Calculated properties

According to r2SCAN meta-GGA, Si2O3 (space group P6_322) has a volume of 15.2 Å³ per atom.
At the r2SCAN meta-GGA level, Au2CaO6 (space group P4_2/mnm) shows a volume of 12.4 Å³ per atom.
At the r2SCAN+rVV10 level, NH8In8PI10 (space group P-4) shows a volume of 27.2 Å³ per atom.
At the r2SCAN meta-GGA level, GaInZnCo (space group P4_2nm) shows a volume of 17.0 Å³ per atom.
At the r2SCAN meta-GGA level, Pb3La5Ge (space group P6_3/mcm) shows a volume of 32.7 Å³ per atom.
Measurements on Zn2CaAs2 (P-3m1) find a volume of 21.03 Å³/atom (diffraction). According to r2SCAN meta-GGA, Zn2CaAs2 (space group P-3m1) has a volume of 20.8 Å³ per atom.
According to r2SCAN meta-GGA, SmHfZr4GeNbO16 (space group P1) has a volume of 11.5 Å³ per atom.
According to rev-vdW-DF2, Ge3Sb4 (space group R-3m) has a volume of 25.6 Å³ per atom.
According to r2SCAN+U+rVV10, V2B3N2F7 (space group P-6c2) has a volume of 12.8 Å³ per atom.
At the vdW-DF3-opt2 level, ordered PtTe0.25Se0.75 (space group P3m1) shows a volume of 21.0 Å³ per atom.
At the r2SCAN meta-GGA level, In8Au5Rb2 (space group P-3m1) shows a volume of 28.3 Å³ per atom.
According to r2SCAN+rVV10, InZn3PSe3 (space group R3m) has a volume of 23.3 Å³ per atom.
According to r2SCAN meta-GGA, In11Co5 (space group P2/m) has a volume of 19.9 Å³ per atom.
In experiments on PbWO4 (I41/a), the volume is 14.91 Å³/atom (diffraction). According to r2SCANh, scheelite-type PbWO4 (space group I41/a) has a volume of 15.0 Å³ per atom.
According to r2SCAN+U+rVV10, CrNi6O8 (space group P-4m2) has a volume of 9.6 Å³ per atom.
At the r2SCAN meta-GGA level, Nb10C7 (space group C2/m) shows a volume of 13.0 Å³ per atom.